Sr2GeO4 [Ama2] by HSE06+BSE => refractive index n at 589 nm with electron-hole interaction 1.899
Sr2Hg2PAs [P-6m2] by r2SCAN => electronic density of states near the Fermi level (within about 0.2 eV) 0.423 states/eV per atom
MgZn3S2Se2 [R3m], +1% [0001] uniaxial strain by LDA => computed band gap 1.25 eV
Ti4Si3GeSe4 [I-42m], in the Ti4Si3GeTe4 lattice by OFR2 (remark: doubtful: it relaxed to a cell whose proportions differ from the given one's by over 8%) => computed band gap 0.00 eV
Y6P3TeS2 [C2/m], +1.12% [100]/[010] shear strain by PET-OMAD-S (machine-learned potential) => strain-induced change in total energy 0.453 meV/atom, shear stress σ_s 0.584 GPa
BaPt2Ni [R-3m] by LDA => computed band gap 0.00 eV
BaCuZn2 [R-3m] by HSE06 => mean atomic volume 24.6 Å³/atom
Rb4Li2BiSb [Amm2], -3% [001] uniaxial strain by r2SCAN => lowest Γ-point phonon frequency excluding acoustic modes (imaginary reported as negative) 40.96 cm⁻¹
Ga4CO4 [Cmc21] by PBEsol => G_Hill 55.36 GPa, Young's modulus E in the Hill approximation 143.2 GPa, maximum zone-centre phonon frequency ω_max of the modelled cell 781.9 cm⁻¹, Hill-averaged Poisson ratio 0.294, polycrystalline longitudinal elastic wave velocity v_l 6.283 km s⁻¹, transverse sound velocity v_t of the polycrystalline aggregate 3.395 km s⁻¹
Ba3SrHf4O12 [Amm2] by PBEsol => maximum first-shell bond length around oxygen 2.091 Å
LaPdCuZn [R3m], -3.6% biaxial (11-20) strain at constant perpendicular cell length by PBEsol => lowest Γ-point phonon frequency excluding acoustic modes (imaginary reported as negative) 94.03 cm⁻¹
LuTaO4 [I4_1/a] by r2SCAN => mean atomic volume 11.9 Å³/atom; vs measured: LuTaO4 (P2/c): volume = 11.92 Å³/atom (diffraction)
Ag2O [Cmcm] by HSE06 => mean atomic volume 16.4 Å³/atom; vs measured: Ag2O (Pn-3m): volume = 17.50 Å³/atom (diffraction)
KAlPH [P6_3mc] by AM05 => mean atomic volume 20.3 Å³/atom
Y2ScInN4 [Cmmm], -2.4% (001) biaxial strain by PET-OMat-S (machine-learned potential) => mean atomic volume 13.1 Å³/atom
ScNiGe [Pnma] by PBEsol => mean atomic volume 15.1 Å³/atom